Simulation summary

Task: estimate the PBE result for LaHfNO2 in Pmma.
Answer: average volume per atom 14 Å³/atom

Task: estimate the PET-OMat-S (machine-learned potential) result for LaYTi2O6 in P4/mmm.
Answer: average volume per atom 12 Å³/atom

Task: estimate the rSCAN result for IrPtSi2 in Pmm2.
Answer: average volume per atom 14 Å³/atom

Task: estimate the rev-vdW-DF2 result for ordered SnS0.5Se0.25Te0.25 in Pm ((100) plane strained biaxially by +0.5%).
Answer: average volume per atom 28 Å³/atom

Q: What does PBEsol give for Ru5Ni3 in Im-3m?
A: The average volume per atom is 12 Å³/atom.

Task: estimate the PET-OMat-S (machine-learned potential) result for Sc2InN3 in C2/m.
Answer: average volume per atom 12 Å³/atom

Q: What does PBE+D3(BJ) give for WNbS3Te in P3m1 (remark: doubtful)?
A: The average volume per atom is 19 Å³/atom.

Q: What does optB88-vdW give for tetragonal SnO ((001) plane strained biaxially by +1.2%)?
A: The average volume per atom is 19 Å³/atom.
When unstrained SnO (P4/nmm) is measured, the volume is 18.13 Å³/atom (296 K, diffraction).

Q: What does PBEsol give for ordered Hf0.25Ti0.75O2 in Pmmm (under uniaxial strain of -0.8% in the [010] direction)?
A: The average volume per atom is 11 Å³/atom.

Q: What does r2SCAN+rVV10 give for GaBN2 in P-62m (under 2 GPa)?
A: The average volume per atom is 11 Å³/atom.

Q: What does SevenNet-l3i5 (machine-learned potential) give for MoSi2-type Hf2Cu in I4/mmm?
A: The average volume per atom is 19 Å³/atom.
As measured, it has a volume of 18.64 Å³/atom (diffraction).

Q: What does PBE give for V5Bi4Sb5 in P4/n?
A: The average volume per atom is 22 Å³/atom.